First-principles data

Task: estimate the r2SCAN result for trigonal Li$_{3}$AlSe$_{3}$ [P3m1, #156].
Answer: volume 21.4 Å^3/atom

Q: What does HSE (33% exact exchange) defect energies in mass action give for ZnTe:Li (N_Li = 10^20.6 cm⁻³, T$_{growth}$ = 1000 °C, anion share = 1) (remark: in holes, at the solubility limit)?
A: The log10 doping limit (cm⁻³) is 19.73.

Task: estimate the RPBE result for a (0 0 1)-oriented monoclinic Tm$_{2}$Mo$_{2}$C$_{3}$ surface [C2/m, #12].
Answer: RPBE activation energy for N$_{2}$* dissociation 1.47 eV, activation barrier E$_{a}$ for dissociating gaseous N$_{2}$ on the surface, calculated with the RPBE functional 0.74 eV, RPBE dissociative adsorption energy of N$_{2}$ (adjacent fragments) -1.35 eV, N$_{2}$ dissociation TS energy (RPBE) 0.74 eV and non-dissociative N$_{2}$ adsorption energy with the RPBE functional -0.73 eV

Q: What does r2SCAN give for trigonal Zr$_{2}$HgBiN [P$\bar{3}$m1, #164]?
A: The volume is 20.3 Å^3/atom.

Task: estimate the vdW-DF3-opt2 result for a (0 0 1)-oriented monoclinic AgBiCl$_{6}$ surface [C2, #5].
Answer: E$_{surf}$ 0.08 J/m²

Q: What does r2SCAN give for a (1 1 1)-oriented orthorhombic Hf$_{3}$P$_{2}$ surface [Pnma, #62]?
A: The E$_{surf}$ is 1.90 J/m².

Task: estimate the r2SCAN result for orthorhombic Sr$_{5}$NiPd$_{3}$Cu [Cmc2$_{1}$, #36].
Answer: volume 27.1 Å^3/atom

Task: estimate the r2SCAN+rVV10 result for a (0001)-oriented trigonal Ir$_{4}$Cd$_{2}$B$_{3}$ surface [P$\bar{3}$m1, #164].
Answer: E$_{vac}$ − E$_{F}$ 3.93 eV

Task: estimate the r2SCAN result for tetragonal Ni$_{6}$SnTe$_{2}$ [I4mm, #107] (remark: the magnetic order is undecided).
Answer: magnetization M 0.02 μB per atom

Q: What does r2SCAN give for rhombohedral LiBi$_{2}$Te$_{4}$ [R$\bar{3}$m, #166]?
A: The heat of formation is -0.37 eV per atom.

Q: What does PBEsol give for Si: silicon with 3 B and 1 Ga added, and 3 Si removed, in charge state −1, structure b48329?
A: The energy relative to the initial configuration is 0.82 eV.

Task: estimate the r2SCAN+rVV10 result for a (0 0 1)-oriented tetragonal MgMo$_{4}$B$_{4}$ surface [P$\bar{4}$m2, #115].
Answer: E$_{surf}$ 0.84 J/m²

Q: What does G0W0@r2SCAN give for monoclinic Mg$_{2}$AlO$_{2}$(PO$_{4}$) [C2/m, #12]?
A: The smallest direct energy gap from single-shot GW with r²SCAN orbitals and eigenvalues is 7.97 eV and the difference between the direct and fundamental band gaps (G0W0 from r2SCAN) is 0.01 eV.

Task: estimate the PBE result for BaAgAs [P63/mmc].
Answer: heat of formation -0.81 eV per atom

Q: What does HSE06 give for LaSF [P4/nmm]?
A: The theoretical E$_{gap}$ is 2.39 eV.
In experiments on LaSF (P4/nmm), the band gap is 2.71 eV (powder, diffuse reflectance).

Task: estimate the PBE result for NaCl-type cerium monoxide.
Answer: mass per unit volume 8.36 g cm⁻³, energy above the lowest-energy combination of other phases -90 meV atom⁻¹, cohesion energy 6.60 eV per atom and electronic density of states at the Fermi level N(E$_{F}$) 1.19 per eV per atom
In the lab, it shows a density of 7.9 g/cm³.